Simulation summary

At the DFT (PBEsol) level, nickel (Ni) (+1.5% [111] uniaxial strain) shows an atomic volume of 10.5 Å³ per atom. In experiments on unstrained Ni (Fm-3m), the volume is 10.94 Å³/atom (diffraction).
According to PET-MAD-S 1.6+D3(BJ) (machine-learned potential), C4H5NO4S (P-1) has an atomic volume of 9.9 Å³ per atom. Experimentally, it has a volume of 10.29 Å³/atom (150 K, diffraction).
At the DFT (PBEsol) level, Nb7W5 (Cmmm) shows an atomic volume of 16.6 Å³ per atom.
According to GFN1-xTB (tight binding), B7N3P3As (Imm2) (+2.4% uniaxial strain along [001]) has an atomic volume of 9.5 Å³ per atom.